Calculated properties

[r²SCAN] cubic SrSiS3 (space group Pm-3m): bulk modulus B = 75 GPa
[r²SCAN] trigonal Pt2Si3 (space group P-3m1): density of states within about 0.2 eV of the Fermi energy = 0.408 states/eV per atom
[rev-vdW-DF2] Bi4Ga4Se8TeS3 (space group Pm): crystal density = 6.011 g/cm3, mean NN distance = 2.564 Å, length of lattice vector a = 6.956 Å, unit cell dimension b = 4.045 Å, unit-cell parameter c = 19.47 Å, angle β between the conventional lattice vectors a and c = 96.56 °
[r²SCAN] orthorhombic SrCdF4 (space group Cmcm): computed energy band gap = 4.26 eV
[GGA-PBEsol] CoNi2 (space group Cmcm) (remark: without LO-TO splitting): highest optical phonon frequency at Γ = 287 cm⁻¹
[PET-OMat-S (machine-learned potential)] orthorhombic CuCd2GaTe4 (space group Pmn2_1): isotropic shear modulus μ (Hill approximation) = 16.90 GPa, Young's modulus E in the Hill approximation = 44.53 GPa, Hill-averaged Poisson ratio = 0.317, isotropic aggregate V_P = 3.351 km s⁻¹, v_t (polycrystal) = 1.733 km s⁻¹, elastic-constant Debye temperature T_D = 181.9 K
[r²SCAN] HfTi2Mo2N5 (space group R-3m): cell volume per atom = 10.2 A^3/atom
[PET-MAD-S 1.6 (machine-learned potential)] hexagonal Zn3PdGa2Al3 (space group P-62m) (remark: without LO-TO splitting): highest optical phonon frequency at Γ = 274 cm⁻¹
[MS2] rhombohedral AlBSb2 (space group R3m), +2.25% biaxial strain in the (10-10) plane (remark: doubtful: the gap is so narrow that the bands may be crossed or inverted): computed minimum direct band gap = 0.070 eV
[GGA-PBEsol] tetragonal BaPdGa6 (space group P4/mmm), +2% biaxial strain in the (001) plane: cell volume per atom = 20.4 A^3/atom
[HSE06+D3] SeS (space group P1), at 6 GPa: longest center-to-vertex distance in the Se coordination polyhedron = 2.376 Å, volume change = -28.14 %
[PET-OMAD-S+D3(BJ) (machine-learned potential)] rhombohedral BiPTe3 (space group R3m): bulk modulus B = 57 GPa
[GGA-PBEsol] Fe2Ni12GaSn (space group I4/mmm): crystal density = 9.326 g/cm3, mean NN distance = 2.465 Å, length of lattice vector a = 5.035 Å, unit-cell parameter c = 14.11 Å, mean bond length between the Sn site and its 12 nearest neighbours = 2.564 Å
[LAK] trigonal BaAl2Zr2O8 (space group P-3): directional harmonic mean hole mass ⟨1/m_h*⟩⁻¹ = 4.585 mₑ
[HSE06+D3(BJ)] monoclinic C3Br3N3 (space group C2/c), on the lattice of C3Cl3N3: computed minimum direct band gap = 4.574 eV, directional harmonic mean hole mass ⟨1/m_h*⟩⁻¹ = 3.062 mₑ
[TM] Mo4V (space group I4/m): density of states within about 0.2 eV of the Fermi energy = 0.513 states/eV per atom
[SCAN] monoclinic PtSe2 (space group P2_1/c) (remark: doubtful: it includes the strain energy of another functional's geometry): E_f = -0.36 eV atom⁻¹
[BEEF-vdW] trigonal Co3NiGa2 (space group P-3m1): cell volume per atom = 11.7 A^3/atom
[r²SCAN] TiGa7 (space group Fm-3m): E_f = -0.04 eV atom⁻¹
[GAM] URuGa5 (space group P4/mmm) (remark: not the ground state; doubtful): E_f = -0.55 eV atom⁻¹
[PBEsol+DMFT] hexagonal NbCo2 (space group P6_3/mmc), -1% uniaxial strain along [0001]: largest screened d-shell local moment in the paramagnetic phase = 0.338 μB, largest equal-time local magnetic moment of any d shell = 1.753 μB, ratio of the quasiparticle effective mass to the band mass = 1.420
[PET-OMat-S (machine-learned potential)] rhombohedral GdCuAl4Ge2 (space group R-3m): minimum optical phonon frequency ω_min at the Γ point (imaginary modes negative) = 62.39 cm⁻¹
[r2SCAN+rVV10] HgBe7S5Se3 (space group P3m1): E_onset (α = 10 μm⁻¹) = 4.160 eV, R at 589 nm = 18.87 %, index of refraction at 589 nm = 2.535, k at 589 nm = 0.040, index of refraction at 193 nm = 3.601, k at 193 nm = 1.348
[GW (G₀W₀@r2SCAN)] ordered SnSe0.75Te0.25, 2D sheet: computed minimum direct band gap = 2.073 eV
[HSE] monoclinic YLuC3N6 (space group Cm): computed energy band gap = 3.60 eV
[SevenNet-0 (machine-learned potential)] AlRh (space group C2/m): cell volume per atom = 15.1 A^3/atom
[HSE] BaMoSe3 (space group P63/mmc), at 1 GPa: largest local spin magnetic moment μ_spin = 1.519 μB
[r²SCAN] tetragonal KCo2S2 (space group I4/mmm): E_f = -0.76 eV atom⁻¹
[GFN1-xTB (tight binding)] WMoSe4 (space group Cmm2) (remark: doubtful: it relaxed to a cell whose proportions differ from the given one's by over 8%): computed minimum direct band gap = 1.466 eV; vs lab value: WMoSe4 (alloy, P63/mmc): smallest direct gap 1.6 eV (80 K, reflectance)
[vdW-DF-cx] orthorhombic FeSnSi2 (space group Cmcm): density of states within about 0.2 eV of the Fermi energy = 0.442 states/eV per atom
[GGA-PBEsol] tetragonal Ca2NiAu3Ga4 (space group P-4m2), +2.4% biaxial strain in the (100) plane (remark: doubtful): strain energy = 8.167 meV/atom
[PBEsol+D3(BJ)] Li2SiSe2S (space group Cmc21): computed minimum direct band gap = 2.446 eV